Calculated properties

- WNiPt in Imm2, (001) surface, no spin: DFT (r2SCAN) surface energy σ 2.77 J/m²
- Na2InCr2S6 in C2/m: DFT (r2SCAN) bulk modulus B 46 GPa
- Tl4WO5 in I4, no. 79: r2SCAN+U total magnetic moment per atom 0.00 Bohr magnetons per atom
- Cu5O4Cl(102) slab in P2_1/m, no. 11: r2SCAN+U+rVV10 surface energy σ 1.00 J/m²
- B33 HfPt in Cmcm: DFT (r2SCAN) formation energy per atom -1.24 eV per atom [measured: formation enthalpy -1.171 eV/atom (experimental value quoted from Gachon et al.)]
- Sc2Os(312) slab in I4/mcm, no. 140: DFT (r2SCAN) surface energy σ 1.64 J/m²
- Li5Mo7N12 in Cmc2_1, no. 36: DFT (r2SCAN) mean atomic volume 9.4 Å³/atom
- Sr23HgZr4O32 in Amm2, no. 38: PBE0 formation energy per atom -2.91 eV per atom